{"compound": "zinc-blende CdSe", "space_group": "F-43m", "system": "(110) surface, 12.9 Å film", "method": "PBE0@PBE", "E_vac − E_CBM [eV]": 4.0, "measured": "CdSe (P63mc): electron affinity 4.95 eV (approximate value)"}
{"compound": "MgO", "space_group": "Fm-3m", "system": "(110) surface, 13.5 Å film", "method": "DFT (LDA)", "E_vac − E_CBM [eV]": 2.4, "measured": "MgO (Fm-3m): electron affinity 1.2 eV"}
{"compound": "(11-20)-oriented MgCd2ZnS4 surface", "space_group": "P3m1, trigonal", "system": "thickness t = 10.0 Å", "method": "hybrid DFT (HSE06)", "E_vac − E_CBM [eV]": 3.5}
{"compound": "In2AlP2Sb", "space_group": "Imm2", "system": "(010) surface, 4.2 Å film", "method": "PW91", "E_vac − E_CBM [eV]": 3.7}
{"compound": "(11-20)-oriented InGaPAs surface", "space_group": "R3m, rhombohedral", "system": "thickness t = 4.1 Å", "method": "revPBE+D3(BJ)", "E_vac − E_CBM [eV]": 3.5}
{"compound": "TiSiO4", "space_group": "Cmmm", "system": "(010) surface, 15.9 Å film", "method": "SCAN", "E_vac − E_CBM [eV]": 6.6}
{"compound": "(1 0 0)-oriented t-HfO2 surface", "system": "thickness t = 3.6 Å", "method": "r2SCAN+D3(BJ)-ATM", "E_vac − E_CBM [eV]": 2.0, "measured": "HfO2 (phase not stated): electron affinity 2.5 eV"}
{"compound": "(10-11)-oriented CaAl2Si2-type BaCd2As2 surface", "space_group": "P-3m1, trigonal", "system": "thickness t = 13.9 Å", "method": "r2SCAN+D3(BJ)-ATM", "E_vac − E_CBM [eV]": 3.8}
{"compound": "(1 1 0)-oriented Li3PS2Se2 surface", "space_group": "Fmm2, orthorhombic", "system": "thickness t = 8.7 Å", "method": "DFT-PBE", "E_vac − E_CBM [eV]": 3.6}
{"compound": "(1 1 0)-oriented NaCl-type NaBr surface", "system": "thickness t = 12.6 Å", "method": "DFT (r2SCAN)", "E_vac − E_CBM [eV]": 1.8, "measured": "NaBr (Fm-3m): electron affinity 0.4 eV (experimental parameter quoted from the review by Poole et al.)"}
{"compound": "α-Sn", "space_group": "Fd-3m", "system": "(110) surface, 11.7 Å film, hydrogen-capped", "method": "r2SCAN+rVV10", "E_vac − E_CBM [eV]": 4.3}
{"compound": "(1 0 0)-oriented ZrSe2 surface", "space_group": "Pca2_1, orthorhombic", "system": "thickness t = 13.3 Å", "method": "DFT-PBE", "E_vac − E_CBM [eV]": 3.3, "measured": "ZrSe2 (P-3m1): electron affinity 5.02 eV ((001) face, photoemission threshold minus known band gap)"}
{"compound": "(0 1 0)-oriented orthorhombic ZnSb surface", "space_group": "Pbca, orthorhombic", "system": "thickness t = 11.7 Å", "method": "DFT-PBE", "E_vac − E_CBM [eV]": 4.0}
{"compound": "wurtzite GaAs", "space_group": "P63mc", "system": "(11-20) surface, 6.1 Å film", "method": "RPBE", "E_vac − E_CBM [eV]": 4.2, "measured": "GaAs (F-43m): electron affinity 4.07 eV (300 K)"}
{"compound": "(1 1 1)-oriented vacancy-ordered double perovskite Rb2PdCl6 surface", "system": "thickness t = 5.7 Å", "method": "DFT-PBEsol", "E_vac − E_CBM [eV]": 5.2}
{"compound": "(11-20)-oriented Tl3Br2I surface", "space_group": "P-6m2, hexagonal", "system": "thickness t = 9.1 Å", "method": "WC", "E_vac − E_CBM [eV]": 2.8}